Within r²SCAN+D4, rhombohedral Sb₂Se₃ is found to have a mean atomic volume of 27.3 Å³/atom. When Sb2Se3 (Pnma) is measured, the volume is 26.92 Å³/atom (diffraction).
WMo₄As₄P [#8] (biaxially strained by +0.8% in the (001) plane) was studied in PET-MAD-S 1.6 (machine-learned potential), where its mean atomic volume equals 16.0 Å³/atom.
Within MACE-MPA-0 (machine-learned potential), Sc2AlN3 [Cm] is found to have a lowest zone-center optical phonon frequency (negative if imaginary) of 132.6 1/cm.
Within DFT (PBEsol), MoHfC2 [P-3m1] is found to have a density of states N(E) averaged over approximately EF ± 0.2 eV of 0.398 states/eV per atom and a ⟨vF⟩ of 3.323 10⁵ m/s.
SnCoGe [#61] was studied in DFT (PBE), where its ΔEf equals -0.05 eV atom⁻¹.
Ge3Si3N8 [R-3m] (+1.2% uniaxial strain along [1-100]) was studied in DFT (PBEsol), where its strain averaged over the two transverse directions equals -0.209 %.
ZnIn₄GeN₆ [#8] was studied in DFT (PBE), where its mean atomic volume equals 14.5 Å³/atom.
Within MACE-MPA-0 (machine-learned potential), Sc2InGaO6 [R3] is found to have a K0 of 166 GPa.
Within DFT (PBE), CdHgZn2S4 [Cm] is found to have a CBM effective mass of 0.11 m0.
Within SCAN, BeZn3S4 [P3m1] (+2% biaxial strain in the (11-20) plane, other dimensions held) is found to have a calculated band gap of 2.86 eV.
face-centered cubic Pd was studied in DFT (PBEsol), where its c44 equals 75.87 GPa, its Poisson's ratio νH in the Hill approximation equals 0.380, its vL (polycrystal) equals 4.758 km s⁻¹, its polycrystalline transverse sound velocity equals 2.094 km s⁻¹ and its ΘD (elastic) equals 288.2 K. Measurements on Pd (Fm-3m) find a C44 of 71.37 GPa (single crystal, 293 K, ultrasonic), a Poisson's ratio of 0.39 (296 K, annealed), a longitudinal speed of sound of 4.64 km/s (cubic, 0 K), a transverse speed of sound of 2.005 km/s (cubic, 0 K) and a Debye temperature of 274 K (compiled low-temperature limit).
Within DFT (PBE), ScAsO₄ [#82] (remark: doubtful) is found to have a hole eff. mass (directional harmonic avg.) of 3.212 m0.
ordered Si₀.₅Ge₀.₅S₂ [#4] was studied in MACE-MPA-0 (machine-learned potential), where its arithmetic mean of the Voigt and Reuss shear moduli equals 14.13 GPa, its modulus of elasticity (Hill average) equals 35.64 GPa, its Poisson's ratio νH in the Hill approximation equals 0.261, its vL (polycrystal) equals 4.159 km s⁻¹, its polycrystalline transverse sound velocity equals 2.364 km s⁻¹ and its ΘD (elastic) equals 267.4 K.
Within SCAN, ordered Al₀.₇₅Ga₀.₂₅N [#221] (remark: doubtful) is found to have a lowest zone-center optical phonon frequency (negative if imaginary) of 246.6 1/cm.
Within DFT (PBEsol), Ru3PtNi3Ge4 [P3m1] is found to have a lattice parameter along the a axis of 4.010 Å, a c of 10.84 Å, a mass density of 10.62 g cm⁻³, a mean nearest-neighbour (NN) spacing of 2.415 Å, a shortest Ge nearest-neighbour distance of 2.316 Å and a largest Ge–ligand distance in the first coordination shell of 2.823 Å.
TiNbRu₂ [#123] (uniaxial [110] strain of -0.75%) was studied in PET-OMat-S (machine-learned potential), where its lowest zone-center optical phonon frequency (negative if imaginary) equals 133.1 1/cm.
Rb₄SnO₄ [#2] (+3% strain along [100], no Poisson relaxation) was studied in MACE-MPA-0 (machine-learned potential), where its energy relative to the unstrained structure equals 2.687 meV atom⁻¹ and its σ (uniaxial, tension positive) equals 1.143 GPa.
Within DFT (PBEsol), Cu2GaAlO4 [P-3m1] is found to have an arithmetic mean of the Voigt and Reuss shear moduli of 70.65 GPa, a modulus of elasticity (Hill average) of 186.7 GPa, a c11 of 267.8 GPa, a c12 of 82.43 GPa and a c13 of 102.4 GPa.
Fe₂Co₃Cu₃ [#115] was studied in RPBE, where its density of states N(E) averaged over approximately EF ± 0.2 eV equals 0.682 states/eV per atom, its spin polarization near the Fermi level equals -53.83 % and its maximum spin magnetic moment on a single atom equals 2.724 Bohr magnetons.
BaCaTi₂O₆ [#187] was studied in MACE-MPA-0 (machine-learned potential), where its mean atomic volume equals 14.0 Å³/atom.
TaSiCSn [#25] was studied in DFT (r2SCAN) (remark: doubtful), where its density of states N(E) averaged over approximately EF ± 0.2 eV equals 0.587 states/eV per atom and its ⟨vF⟩ equals 3.196 10⁵ m/s.
AlBNP [P3m1] (on the lattice of AlBNAs) was studied in DFT (r2SCAN), where its arithmetic mean of the Voigt and Reuss shear moduli equals 116.5 GPa, its modulus of elasticity (Hill average) equals 268.1 GPa, its c11 equals 319.5 GPa, its c12 equals 39.82 GPa and its c13 equals 28.32 GPa.
Within DFT (PBE), K2NiAs2 [Cmcm] (remark: doubtful: it includes the strain energy of another functional's geometry) is found to have a ΔEf of -0.36 eV atom⁻¹.
Within DFT (r2SCAN), Rb₂NiC₂O₆ [#43] is found to have a maximum spin magnetic moment on a single atom of 1.650 Bohr magnetons.